Calculated properties

Formula; Space group; Case; Functional; Result; observed
Pb2HfTiO6; No. 44; -; GGA-PBEsol; "density 9.331 g/cm³; mean distance to the nearest neighbour 2.041 Å; lattice constant a 5.694 Å; lattice constant b 8.003 Å; lattice constant c 5.755 Å; mean distance from the Hf site to its 6 nearest neighbours 2.074 Å"; -
TiO2; No. 227; -; GGA-PBEsol; "density 1.833 g/cm³; mean distance to the nearest neighbour 1.804 Å; lattice constant a 8.334 Å; mean distance from the Ti site to its 4 nearest neighbours 1.804 Å"; TiO2 (phase not stated): density = 4.25 g/cm³ (theoretical density)
La2NiAlO6; No. 123; -; GGA-PBEsol; "density 7.073 g/cm³; mean distance to the nearest neighbour 2.036 Å; lattice constant a 5.308 Å; lattice constant c 3.829 Å; mean distance from the Ni site to its 6 nearest neighbours 1.895 Å"; -
wurtzite BAs; No. 186; -; GGA-PBEsol; "density 5.219 g/cm³; mean distance to the nearest neighbour 2.064 Å; lattice constant a 3.363 Å; lattice constant c 5.568 Å; mean distance from the As site to its 4 nearest neighbours 2.069 Å"; BAs (F-43m): density = 5.22 g/cm³
CsCl-type ZrRu; -; -; GGA-PBEsol; "density 9.456 g/cm³; mean distance to the nearest neighbour 2.799 Å; lattice constant a 3.232 Å; mean distance from the Zr site to its 8 nearest neighbours 2.799 Å"; a = 3.25 Å (CsCl type)
rock-salt CuCl; -; -; GGA-PBEsol; "density 5.272 g/cm³; mean distance to the nearest neighbour 2.498 Å; lattice constant a 4.996 Å; mean distance from the Cu site to its 6 nearest neighbours 2.498 Å"; CuCl (cubic, F-43m): density = 4.14 g/cm³ (298 K)
MgLaGa; No. 189; -; GGA-PBEsol; "density 5.226 g/cm³; mean distance to the nearest neighbour 2.989 Å; lattice constant a 7.481 Å; lattice constant c 4.581 Å; mean distance from the La site to its 15 nearest neighbours 3.503 Å"; a = 7.602, c = 4.596 Å
LiCaTiH6; No. 216; -; GGA-PBE; "density 1.612 g/cm³; mean distance to the nearest neighbour 1.935 Å; lattice constant a 7.464 Å; mean distance from the Ca site to its 12 nearest neighbours 2.639 Å"; -
Zr3C; No. 182; -; GGA-PBE; "density 6.223 g/cm³; mean distance to the nearest neighbour 2.303 Å; lattice constant a 5.740 Å; lattice constant c 5.343 Å; mean distance from the C site to its 6 nearest neighbours 2.303 Å"; -
TiGeO4; No. 216; -; GGA-PBE; "density 2.206 g/cm³; mean distance to the nearest neighbour 1.762 Å; lattice constant a 8.221 Å; mean distance from the Ti site to its 4 nearest neighbours 1.807 Å"; -
Ni2Bi3; No. 164; -; GGA-PBE; "density 10.65 g/cm³; mean distance to the nearest neighbour 2.737 Å; lattice constant a 4.414 Å; lattice constant c 6.879 Å; mean distance from the Bi site to its first shell of neighbours 3.163 Å"; -
Ge2SiC; No. 160; P = 9 GPa; GGA-PBE; "density 5.281 g/cm³; mean distance to the nearest neighbour 2.046 Å; shortest distance from C to its first shell of neighbours 1.817 Å; longest distance from C to its first shell of neighbours 2.069 Å; change in volume -10.75 %"; -